Y$_4$Sn$_3$Ge in No. 8 | HSE | calculated band gap 0.0 eV
SrHfIrAl in No. 216 | B3PW91 | calculated band gap 1.6 eV
CdHfF6 in Fm-3m | HSE | calculated band gap 8.1 eV
In2B4As3Bi3 in P3m1, on the lattice of In2B4As3Sb3 | HSE | calculated band gap 0.0 eV
SrHOBr in No. 186, on the lattice of SrHOCl | HSE | calculated band gap 6.2 eV
diindium trioxide in No. 148, +1.5% shear strain between [11-20] and [1-100] | r²SCAN | calculated band gap 1.8 eV; vs observed: unstrained In2O3 (Ia-3): band gap 2.8 eV (indirect)
Hf4Au4InGa3 in P-43m, at 4 GPa | HSE | calculated band gap 0.8 eV
niobium diarsenide in No. 12, +1.5% biaxial strain in the (001) plane | HSE | calculated band gap 0.0 eV; vs observed: unstrained NbAs2 (C2/m): band gap 0 eV (a metal, no gap)
Zr$_2$CuSn in No. 123, on the lattice of Ti2CuSn | GGA-PBEsol | calculated band gap 0.0 eV
TaNbCu3Al3 in P4mm, +1.5% biaxial strain in the (001) plane | HSEsol | calculated band gap 0.0 eV
bismuth orthoniobate in No. 13 | DD-r2SCANH+SOC | calculated band gap 3.4 eV; vs observed: BiNbO4 (phase not stated): band gap 3.5 eV
SrCaO$_4$ in No. 5, -3% biaxial strain in the (001) plane | PBE0 | calculated band gap 5.7 eV
Li$_2$CuPS$_4$ in No. 82 | r²SCAN | calculated band gap 2.4 eV
FeGaPb in No. 216 | HSE (remark: not the ground state) | calculated band gap 0.0 eV
BeIn$_2$SnAs$_2$P$_2$ in No. 5, at 2 GPa | HSE | calculated band gap 1.4 eV
monoclinic Sc6IrRuPt4 in C2/m | HISS | calculated band gap 0.0 eV